Calculated properties

DFT-PBEsol predicts that Ag1 F1 Ra1 S1 [P4/nmm] (remark: doubtful) has an average high-frequency dielectric constant of 5.378 and a zero-frequency electronic refractive index (directional average) of 2.319.
r2SCAN+D3(BJ)-ATM gives Ga2 Se3 [I4₁md] (biaxially strained by +1.2% in the (001) plane) an average high-frequency dielectric constant of 5.416, a zero-frequency electronic refractive index (directional average) of 2.327 and a birefringence n_∥ − n_⊥ relative to the optic axis of -0.082. As measured, unstrained Ga2 Se3 (F-43m) has a refractive index of 2.7 (Wemple-DiDomenico fit to the index from reflectance below the gap). As measured, unstrained Ga2 Se3 (phase not stated) has an electronic permittivity of 8.9.